{"compound": "P-Cu2WS4", "system": "2D slab, 2 layers", "method": "r2SCAN+D3(BJ)", "ionization energy [eV]": 5.87}
{"compound": "In2 O3", "space_group": "Pbcn", "system": "neutral point defect Vac_O (site 1 of 2), 40-atom cell", "experiment": "undoped In2 O3 (cubic bixbyite, Ia-3): band gap = 2.7 eV (single crystal, photoemission)", "method": "r2SCAN+rVV10", "theoretical widest gap near the Fermi level [eV]": 1.281, "theoretical gap between filled and empty levels [eV]": 1.281}
{"compound": "α-ThSi2-type LaSi2", "method": "DFT-r2SCAN", "density of states within about 0.4 eV of the Fermi level [states/eV per atom]": 0.435}
{"compound": "W3Mo2", "space_group": "C2/m", "system": "(100) surface, 19.2 Å film", "method": "rev-vdW-DF2", "remark": "doubtful: it includes the strain energy of another functional's geometry", "surface energy [J/m2]": 3.73}
{"compound": "C", "space_group": "Fd-3m", "system": "point defect O_C, 1 in 32", "experiment": "undoped C (diamond, Fd-3m): band gap = 5.4 eV (0 K)", "method": "DFT-HSE06", "theoretical widest gap near the Fermi level [eV]": 1.992, "theoretical gap between filled and empty levels [eV]": 1.761}
{"compound": "Ge3 Ni4 Si1 Ti4", "space_group": "Pm", "method": "DFT (LDA)", "formation energy [eV/atom]": -0.77}
{"compound": "MgCdZn6O8", "space_group": "Cm", "method": "DFT-PBEsol", "volume [Å³/atom]": 12.3}
{"compound": "MgGeCS", "space_group": "Pmm2", "method": "PBE+D3", "remark": "doubtful", "hole mass (harmonic mean over directions) [m_e]": 0.782}
{"compound": "F4 Sn1", "space_group": "I4/mmm", "system": "2D slab, 1 layer", "method": "r2SCAN+rVV10", "electron affinity [eV]": 6.13}
{"compound": "Sc2 Se2 Te1", "space_group": "R3m", "system": "2D slab, 3 layers", "method": "rev-vdW-DF2", "remark": "doubtful", "electron affinity [eV]": 5.42}
{"compound": "SiGe2C2", "space_group": "Cm", "method": "DFT-PBE", "mean distance from Si to its nearest neighbour [Å]": 2.106, "mean distance from Ge to its nearest neighbour [Å]": 2.048}
{"compound": "2H-NbS2", "space_group": "P63/mmc", "system": "sheet, 3 layers", "method": "rSCAN", "work function [eV]": 6.29}
{"compound": "Ge1 Si1 Sn2", "space_group": "Pmm2", "system": "under +0.5% of biaxial strain in the (001) plane ({001} on the underlying tetragonal axes)", "method": "revPBE", "density of states within about 0.4 eV of the Fermi level [states/eV per atom]": 0.086}
{"compound": "Co6 Nb1 Ta1", "space_group": "P4/mmm", "system": "point defect Cu_Co (next to 8 Co and 4 Ta), 4.17% Cu", "method": "DFT-PBE", "remark": "doubtful: the average over energy may be far from the value at the Fermi level itself, and can even change the other way", "density of states within about 0.4 eV of the Fermi level [states/eV per atom]": 1.041}
{"compound": "Sc3Al2N5", "space_group": "C2/m", "system": "neutral N vacancy (next to 3 Al and 3 Sc), 30-atom cell, from the pure elements", "method": "DFT-PBEsol", "formation energy [eV]": 3.58}
{"compound": "Al1 N4 Sc3", "space_group": "I4/mmm", "system": "point defect O_N (next to 1 Al and 5 Sc), 1 in 16", "method": "DFT-PBE", "remark": "doubtful", "substitution energy [eV]": -2.87}
{"compound": "Ag1 Au1", "space_group": "R-3m", "system": "(10-10) facet, 4.2 Å film", "method": "WC", "remark": "doubtful: it includes the strain energy of another functional's geometry", "surface energy [J/m2]": 1.08}
{"compound": "Al2 As3 Ga1", "space_group": "Imm2", "method": "DFT-PBEsol", "lattice constant a [Å]": 4.023, "lattice constant b [Å]": 12.06, "lattice constant c [Å]": 5.684, "density [g/cm³]": 4.195, "mean distance to the nearest neighbour [Å]": 2.461, "mean distance from Al to its 4 nearest neighbours [Å]": 2.460}
{"compound": "CaCu2O3", "space_group": "Pmmn", "system": "neutral Ca vacancy, 24-atom cell", "method": "DFT-PBE", "mean outward shift of the defect site's first shell of neighbours [Å]": 0.157, "largest shift of a host atom [Å]": 0.335}
{"compound": "Mg3Sc", "system": "(111) film, about 8 Å thick, with Pd for the outermost Mg", "method": "DFT-PBEsol", "density of states within about 0.2 eV of the Fermi level [states/eV per atom]": 0.823}
{"compound": "O2 Si1", "space_group": "Pna2_1", "system": "(010) facet, 14.2 Å film", "experiment": "O2 Si1 (amorphous, fused silica): mean surface energy = 0.3 J/m² (approximate, solid-vapour)", "method": "DFT-PBEsol", "remark": "doubtful: it includes the strain energy of another functional's geometry", "surface energy [J/m2]": 2.01}
{"compound": "Au1 Ga1", "system": "(001)-oriented film, about 9 Å thick, with La for the outermost Ga", "method": "DFT (LDA)", "remark": "doubtful", "density of states within about 0.2 eV of the Fermi level [states/eV per atom]": 0.525}
{"compound": "As4 Be3 La1 Y1", "space_group": "P-6m2", "method": "DFT-PBEsol", "density of states within about 0.4 eV of the Fermi level [states/eV per atom]": 0.214, "shear modulus (Hill average) [GPa]": 31.00, "Young's modulus (Hill average) [GPa]": 80.20, "elastic constant C11 [GPa]": 126.1, "elastic constant C12 [GPa]": 55.02, "elastic constant C13 [GPa]": 30.89}
{"compound": "InGaScSb3", "space_group": "I4mm", "system": "Hg substituting for In, 1 in 5", "method": "r2SCAN+rVV10", "density of states within about 0.4 eV of the Fermi level [states/eV per atom]": 0.430}
{"compound": "Zn6P3IBr2", "space_group": "P31m", "method": "DFT-r2SCAN", "formation energy [eV/atom]": -0.50}
{"compound": "Pd2 Si4 Ti1 Zr1", "space_group": "Pm", "system": "neutral point defect Zr_Pd (7-fold site), 32-atom cell, from the pure elements", "method": "DFT-PBEsol", "formation energy [eV]": -0.57}
{"compound": "Al3 N6 Sc2 Y1", "space_group": "P2/m", "method": "DFT-r2SCAN", "formation energy [eV/atom]": -1.53}
{"compound": "Cd1 Cl4 Na2", "space_group": "Pbam", "system": "(010) facet, 5.9 Å film", "method": "DFT-PBEsol", "theoretical smallest direct gap [eV]": 4.087}
{"compound": "Al4 Cu1 Pt1", "space_group": "I422", "method": "DFT-PBEsol", "density of states within about 0.4 eV of the Fermi level [states/eV per atom]": 0.373}
{"compound": "Zn3S2Se", "space_group": "Imm2", "system": "(010) surface, 11.6 Å film", "method": "optB88-vdW", "remark": "doubtful: it includes the strain energy of another functional's geometry", "surface energy [J/m2]": 0.64}
{"compound": "Fe2 Ni3", "space_group": "C2/m", "system": "(100) facet, 7.1 Å film", "method": "MACE-MPA-0 (machine-learned potential)", "surface energy [J/m2]": 2.52}
{"compound": "2H-SnS2", "space_group": "P-3m1", "system": "2D slab, 1 layer", "method": "LDA (VWN)", "mean electron effective mass [m_e]": 0.37}